Simulation summary

[PET-OMAD-S (machine-learned potential)] AlGaInScAs4 (No. 6), under 1 GPa: volume per atom = 24.9 Å³ per atom
[DFT-r2SCAN] CuPd4Pt3 (No. 139), under 15 GPa: volume per atom = 13.8 Å³ per atom
[DFT-PBEsol] Co2Ti4ScY (No. 6), under 10 GPa: volume per atom = 15.7 Å³ per atom
[DFT-PBEsol] Al5InP2As4 (No. 156), (0001) biaxial strain, ε = -1.5%: volume per atom = 22.4 Å³ per atom
[DFT-PBEsol] Y3Ag4SbO4S4 (No. 107): volume per atom = 16.4 Å³ per atom
[DFT-PBEsol] PbHgAg2S2Te2 (No. 5): volume per atom = 28.8 Å³ per atom
[DFT-r2SCAN] Cr4AuGeC2 (P-6m2): volume per atom = 11.3 Å³ per atom
[MS2] Sn3Pb2Si3 (P3m1), at 3 GPa: volume per atom = 28.9 Å³ per atom
[DFT-PBEsol] h-Al2Ti: volume per atom = 15.6 Å³ per atom; vs experimental value: volume = 16.09 Å³/atom (diffraction)
[DFT-PBEsol] zinc oxide (ZnO) (No. 160): volume per atom = 11.9 Å³ per atom; vs experimental value: ZnO (P63mc): volume = 11.90 Å³/atom (298 K, diffraction)
[DFT (LDA)] Ta8SeS3 (No. 107), under 12 GPa: volume per atom = 15.3 Å³ per atom
[DFT-PBEsol] Ni2Fe5Mn (No. 131): volume per atom = 10.9 Å³ per atom
[DFT-PBEsol] WLuBa2O6 (No. 123), -2% strain applied along the [100] axis: volume per atom = 14.2 Å³ per atom
[N12] Ga6InP3Sb4 (No. 160): volume per atom = 25.4 Å³ per atom
[DFT-HSE06] BeCd2Pb2Se5 (No. 8): volume per atom = 28.8 Å³ per atom
[DFT-PBEsol] K2LuCeF8 (No. 123): volume per atom = 15.5 Å³ per atom